## W3NbSe2Te6 (Pm, No. 6)
PBE+D3(BJ) results
volume per atom: 23.8 Å³/atom

## AlInGa2P4 (I-42m), Zn substituting for In, 1 in 4
GGA-PBEsol results
theoretical largest E_g near the Fermi energy: 1.442 eV
theoretical electronic gap between occupied and empty levels: 0.000 eV

## CuAl (Pm-3m, No. 221)
GGA-PBEsol results
density of states N(E) averaged over approximately E_F ± 0.4 eV: 0.319 states/eV per atom

## HfZr2Se6 (P-3m1, No. 164), point defect Bi_Zr, substituted fraction x = 1/8
PBE+D3(BJ) results
remark: doubtful
total magnetic moment per cell: 0.355 Bohr magnetons
largest atomic spin magnetic moment: 0.021 Bohr magnetons

## In6As5Sb (Pm), Cd substituting for In (site 3 of 6), 16.7% Cd
GGA-PBEsol results
theoretical electronic gap between occupied and empty levels: 0.000 eV

## zincblende cadmium(II) telluride (F-43m, No. 216), (1 1 0) surface plane, 11.7 Å thick film
GGA-PBE results
ionization potential (IP): 5.27 eV
experiment: ionisation energy 5.8 eV ((110) face)

## Ga2AlAs3 (Imm2, No. 44)
SevenNet-l3i5 (machine-learned potential) results
volume per atom: 23.8 Å³/atom

## TlPF6 (thallous hexafluorophosphate) (R-3m, No. 166), point defect K_Tl, substituted fraction x = 1/4
rev-vdW-DF2 results
remark: doubtful: it includes the strain energy of another functional's geometry
energy of substitution: -2.35 eV

## Sn5SiGe6 (P31m, No. 157), point defect Vac_Ge× (site 3 of 3), simulation box of 36 atoms
GGA-PBEsol results
theoretical electronic gap between occupied and empty levels: 0.076 eV

## CrBr3 (chromic bromide) (R-3, No. 148), 2D slab, 1 layer thick
LAK results
theoretical band gap E_g: 2.42 eV
experiment: bulk CrBr3 (R-3): optical gap 1.48 eV (1.6 K, photoluminescence)

## W3Ge2Si4 (Fmm2, No. 42), (1 0 0) surface plane, 4.6 Å thick film
GGA-PBEsol results
mean distance to the closest neighbouring atom: 2.543 Å
geometric slab thickness excluding atomic radii: 3.097 Å
minimum atomic pair distance r_min: 2.475 Å

## chalcopyrite MgSnAs2 (I-42d), (110) surface, 4.3 Å film
PBE+D3 results
ionization potential (IP): 5.42 eV

## AuBe5-type ZrCu5, point defect Vac_Cu× (16-fold site), 24-atom host supercell, Zr-rich regime
PET-MAD-S 1.6 (machine-learned potential) results
ΔE_f: 1.61 eV

## Pb2SSe (R-3m), neutral S vacancy, 28-atom cell
GGA-PBE results
mean radial displacement of the defect's first coordination shell (positive outward): -0.014 Å
maximum host-atom displacement: 0.071 Å

## Th2Cu (I4/mcm, No. 140)
PET-OMat-S (machine-learned potential) results
volume per atom: 25.7 Å³/atom
experiment: volume 26.00 Å³/atom (diffraction)

## RhCu5Al6 (Pmmm, No. 47)
r²SCAN results
density of states N(E) averaged over approximately E_F ± 0.4 eV: 0.210 states/eV per atom

## hcp copper (P6_3/mmc, No. 194), (10-10) surface plane, 8.7 Å thick film
GGA-PBE results
electron work function: 4.61 eV
experiment: Cu (Fm-3m): work function 4.59 eV

## Al2PAs (R3m, No. 160), (11-20) surface plane, 11.8 Å thick film
RPBE results
ionization potential (IP): 5.43 eV

## wurtzite gallium mononitride (P6_3mc, No. 186), (10-10) surface plane, 5.6 Å thick film
HSE06@PBE results
theoretical smallest direct gap: 3.100 eV
experiment: bulk GaN (hexagonal, P63mc): band gap 3.5 eV (0 K)

## wurtzite CdO (P63mc), (10-10) surface, 15.5 Å film
HSE results
theoretical band gap E_g: 1.17 eV
experiment: bulk CdO (Fm-3m): optical gap 2.3 eV (direct)

## CoNiTi2O6 (R3), Fe substituting for Co, 1 in 4
GGA-PBE results
unit cell dimension a: 5.073 Å
length of lattice vector c: 13.91 Å
mean dopant-site bond length (CN = 6): 2.088 Å
relative variation of the volume per atom: 0.138 %

## ferroelectric orthorhombic hafnium(IV) oxide, point defect H_i×, 24-atom host supercell, O-rich regime
GGA-PBEsol results
ΔE_f: 2.63 eV

## Au3Ag3In2 (P2, No. 3), point defect Vac_Ag× (site 1 of 3), supercell size: 32 atoms, reference: pure elements
r²SCAN results
ΔE_f: 0.37 eV

## Hf4SnGeSi2O16 (P-4m2, No. 115)
MACE-MPA-0 (machine-learned potential) results
ΔH_f: -2.99 eV per atom